Computed values

Ti3Pd5 [P4/mmm], Na substituting for Ti (next to 10 Pd and 4 Ti), 1 in 12 by DFT-r2SCAN => lattice constant a 3.283 Å, lattice constant c 11.49 Å, mean distance from the doped site to its 14 nearest neighbours 2.963 Å, change in volume per atom 0.838 %
HfZr4TiN6 [P3m1], Se substituting for N (site 1 of 6), 1 in 18 by DFT-r2SCAN => lattice constant a 3.245 Å, lattice constant c 15.82 Å, mean distance from the doped site to its 6 nearest neighbours 2.550 Å, change in volume per atom 3.889 %
orthorhombic PbCdKCs [Ama2], In at the Pb position (In$_\text{Pb}$), 1 in 8 by DFT-r2SCAN => lattice constant a 6.840 Å, lattice constant b 8.905 Å, lattice constant c 11.51 Å, mean distance from the doped site to its 2 nearest neighbours 2.821 Å, change in volume per atom 0.003 %
tetragonal FeSi$_2$ [P4/mmm] by DFT-r2SCAN => lattice constant a 2.680 Å, lattice constant c 5.109 Å [experiment: a = 2.69, c = 5.13 Å (α)]
tetragonal Co$_2$EuSi$_2$ [I4/mmm] by DFT-PBEsol => lattice constant a 3.862 Å, lattice constant c 9.911 Å, density 7.324 g/cm³, mean distance to the nearest neighbour 2.409 Å, mean distance from Co to its 4 nearest neighbours 2.254 Å [experiment: a = 3.922, c = 9.836 Å (300 K, synchrotron powder diffraction)]
tetragonal MoTiC [I4$_1$md], W at the Mo position (W$_\text{Mo}$), 1 in 10 by DFT-r2SCAN => lattice constant a 4.248 Å, lattice constant c 8.571 Å, mean distance from the doped site to its 3 nearest neighbours 2.090 Å, change in volume per atom -0.066 %
orthorhombic Ga$_3$NPSb [Imm2] by DFT-r2SCAN => lattice constant a 3.708 Å, lattice constant b 3.852 Å, lattice constant c 16.21 Å, density 5.392 g/cm³, mean distance to the nearest neighbour 2.248 Å, shortest distance between two atoms 2.082 Å
SrVCoP2 [I-4m2], Ni substituting for Co, 1 in 5 by DFT-r2SCAN => lattice constant a 3.836 Å, lattice constant c 12.18 Å, mean distance from the doped site to its 4 nearest neighbours 2.310 Å, change in volume per atom 0.374 %
ScNi4As2 [P42/mnm] by DFT-r2SCAN => lattice constant a 7.049 Å, lattice constant c 3.708 Å
wurtzite CdSe [P63mc], Ca substituting for Cd, 1 in 18 by DFT-r2SCAN => lattice constant a 4.366 Å, lattice constant c 7.109 Å, mean distance from the doped site to its 4 nearest neighbours 2.809 Å, change in volume per atom 1.153 %
BaCaZnS3 [Cmcm] by DFT-r2SCAN => lattice constant a 4.081 Å, lattice constant b 13.66 Å, lattice constant c 10.61 Å
hawleyite (CdS), Pb at the Cd position (Pb$_\text{Cd}$), 1 in 16 by DFT-r2SCAN => lattice constant a 5.925 Å, mean distance from the doped site to its 4 nearest neighbours 2.809 Å, change in volume per atom 2.127 %